Calculated properties

Within PBEsol, ordered CdS$_{0.25}$Se$_{0.25}$Te$_{0.5}$ [Pm] (+3% biaxial strain parallel to (001), zero out-of-plane strain) is found to have a lowest optical-branch frequency at the BZ center (negative for an imaginary mode) of 31.21 cm^-1.

Within PBEsol, a 2D form of BiSbSnTe$_{4}$ (-1% in-plane biaxial strain) (remark: doubtful) is found to have a hole conductivity effective mass (directional harmonic mean) of 0.179 m_e.

Within PBE, ErY$_{3}$Cr$_{16}$P$_{4}$ (erbium yttrium chromium phosphide) [P6/mmm] is found to have a heat of formation of -0.13 eV/atom.

As measured, HfO2 (phase not stated) has a smallest direct gap of 5.9 eV. HfO2 [Pca21] was studied in PBE, where its theoretical E$_{g}$^dir equals 4.686 eV.

Within r2SCAN, ordered Ge$_{0.75}$Sn$_{0.25}$ [P$\bar{4}$m2] (remark: doubtful: it includes the strain energy of another functional's geometry) is found to have a heat of formation of 0.05 eV/atom.

Within MACE-MPA-0 (machine-learned potential), ClNi$_{3}$PY$_{2}$ [R3m] (uniaxial strain ε = +1% along [0001]) (remark: doubtful: it relaxed to a cell whose proportions differ from the given one's by over 8%) is found to have an atomic volume of 17.9 Å³ per atom.

CaH2 [P4/nmm] (at 16 GPa) was studied in PBE+D3(BJ), where its relative enthalpy ΔH vs. the P42/mnm polymorph equals -371.9 meV/atom.

Hf$_{3}$NbO$_{8}$ (hafnium niobium oxide) [Amm2] (uniaxial strain ε = -2% along [010]) was studied in PET-OMat-S (machine-learned potential), where its atomic volume equals 11.1 Å³ per atom.

ordered Zr$_{0.75}$Hf$_{0.25}$O$_{2}$ [Pmm2] (+3% [001] uniaxial strain, lateral dimensions fixed) was studied in PBEsol, where its hole conductivity effective mass (directional harmonic mean) equals 1.241 m_e, its strain energy E$_{s}$ equals 8.199 meV/atom and its σ (uniaxial, tension positive) equals 8.027 GPa.

Ga$_{3}$CeO$_{4}$ (gallium cerium oxide) [Amm2] (at p = 15 GPa) was studied in PBE, where its density equals 7.061 g/cm3, its avg. NN distance r$_{NN}$ equals 2.050 Å and its average distance from the Ga site to its 4 nearest neighbors equals 2.087 Å.

ordered In$_{0.25}$Ga$_{0.75}$Te$_{0.25}$Se$_{0.75}$ [P3m1] (at p = 6 GPa) was studied in MACE-MPA-0+D3(BJ) (machine-learned potential), where its atomic volume equals 23.2 Å³ per atom.

bcc Ta (at p = 3 GPa) was studied in SCAN, where its D(E) averaged from about 0.2 eV below to about 0.2 eV above E$_{F}$ equals 1.271 states/eV per atom and its mean carrier speed at the Fermi energy equals 6.376 10⁵ m/s.

Within HSE03, a 2D form of ordered Hf$_{0.5}$Zr$_{0.5}$SSe is found to have an ionisation energy of 6.22 eV.

AuSb$_{3}$ (gold antimonide) [I4/mmm] was studied in PW91, where its D(E) averaged from about 0.2 eV below to about 0.2 eV above E$_{F}$ equals 0.593 states/eV per atom and its mean carrier speed at the Fermi energy equals 9.401 10⁵ m/s.

A 2D form of AuBr (gold bromide) (+2% in-plane biaxial strain) was studied in PBE, where its theoretical E$_{g}$^dir equals 2.178 eV.

Within PBEsol, Sr₂LaRuO₆ [R3̄, No. 148] (+3% isotropic strain within the (112̄0) plane) (remark: doubtful: the gap is so narrow that the bands may be inverted) is found to have a hole conductivity effective mass (directional harmonic mean) of 2.835 m_e.

Within PW91, a 2D form of Ru$_{3}$Se$_{4}$ (ruthenium selenide) (fixed Mo$_{3}$Se$_{4}$ cell) is found to have a work function φ of 4.03 eV.

W4Mo3 [Fmm2] (+2% uniaxial strain along [010], other dimensions held) was studied in EAM (force field), where its strain energy E$_{s}$ equals 9.201 meV/atom and its σ (uniaxial, tension positive) equals 9.149 GPa.

B2 CoHf was studied in LDA (remark: not the ground state; doubtful), where its largest single-site spin moment (m$_{max}$) equals 0.001 μ_B.

TiN (titanium nitride) (fixed InN cell) was studied in WC (remark: without LO-TO splitting), where its highest phonon wavenumber at q = 0 (without LO–TO splitting) equals 154 cm^-1.

As measured, TaV2 (Fd-3m) has a volume of 15.29 Å³/atom (diffraction). C15 TaV2 [Fd-3m] was studied in PET-OMAD-S (machine-learned potential), where its atomic volume equals 14.6 Å³ per atom.

Within GFN1-xTB (tight binding), ordered Ga$_{0.5}$Al$_{0.5}$P [P$\bar{4}$m2] ((001) biaxial strain, ε = +0.5%) is found to have a strain energy E$_{s}$ of 0.357 meV/atom and an avg. in-plane stress (+ = tension) of 0.516 GPa.

delafossite CuO$_{2}$Sc [R$\bar{3}$m] was studied in PBEsol, where its lowest optical-branch frequency at the BZ center (negative for an imaginary mode) equals 134.7 cm^-1, its average electronic part of the relative permittivity equals 6.066, its static refractive index n(0) averaged over directions equals 2.463 and its optical birefringence (extraordinary minus ordinary) equals -0.165.

Within r²SCAN+rVV10, H$_{2}$O$_{4}$Se [P2$_{1}$2$_{1}$2$_{1}$] (uniaxial strain ε = +1% along [010]) is found to have an electron effective mass of 0.61 m_e.